| Crystal | Space group | System | experimental value | Method | Result |
|---|---|---|---|---|---|
| Al3PAs2 | Imm2 | - | - | PBE | lattice parameter along the a axis 4.004 Å; unit-cell edge length b 12.01 Å; c 5.656 Å; ρ 3.198 g/cc; mean NN distance 2.421 Å; shortest center-to-vertex distance in the P coordination polyhedron 2.391 Å |
| hexagonal cadmium telluride | - | 1.5 GPa | CdTe (wurtzite, P63mc) at ambient pressure: a = 4.57, c = 7.47 Å (298 K), density 5.9 g/cm³ (300 K) | PBE | lattice parameter along the a axis 4.611 Å; c 7.569 Å; ρ 5.720 g/cc; mean NN distance 2.827 Å; shortest center-to-vertex distance in the Cd coordination polyhedron 2.827 Å; first-shell Cd bond distance (max.) 2.832 Å |
| Ba2CuS3 (barium copper sulfide) | P-6 | - | - | PBE | lattice parameter along the a axis 7.252 Å; c 4.685 Å; ρ 3.380 g/cc; mean NN distance 2.505 Å |
| γ-germanium nitride | - | - | a = 8.213 Å (powder, X-ray diffraction), density 6.57 g/cm³ (γ, spinel) | PBEsol | lattice parameter along the a axis 8.231 Å; ρ 6.525 g/cc; mean NN distance 1.925 Å |
| In3GaN4 (indium gallium nitride) | P1 | ordered, space group Cm, 42% unlike pairs | - | r2SCAN | lattice parameter along the a axis 3.454 Å; unit-cell edge length b 5.999 Å; c 6.578 Å; ρ 6.719 g/cc; mean NN distance 2.054 Å |
| FeB-type TiSi | Pnma | - | a = 6.55, b = 3.64, c = 4.99 Å (published cell of synthetic TiSi, on the paper's own axes), density 4.24 g/cm³ (yeite, FeB type, single crystal, calculated from EBSD cell and empirical formula) | PBE | lattice parameter along the a axis 6.534 Å; unit-cell edge length b 3.648 Å; c 5.008 Å; ρ 4.226 g/cc; mean NN distance 2.488 Å; shortest center-to-vertex distance in the Ti coordination polyhedron 2.568 Å |
| Sc7Cl10 | C2/m | -1.5% biaxial strain in the (001) plane | Sc7Cl10 (C2/m): a = 18.62, b = 3.537, c = 12.25 Å (single crystal, single-crystal X-ray diffraction, on the paper's own axes) | PBEsol | lattice parameter along the a axis 18.50 Å; unit-cell edge length b 3.446 Å; c 12.34 Å; ρ 2.828 g/cc; mean NN distance 2.500 Å; shortest center-to-vertex distance in the Sc coordination polyhedron 2.419 Å |
| CsSnClI2 | Pmmm | - | - | PBEsol | lattice parameter along the a axis 4.515 Å; unit-cell edge length b 5.433 Å; c 8.282 Å; ρ 4.421 g/cc; mean NN distance 3.160 Å; shortest center-to-vertex distance in the Sn coordination polyhedron 2.717 Å |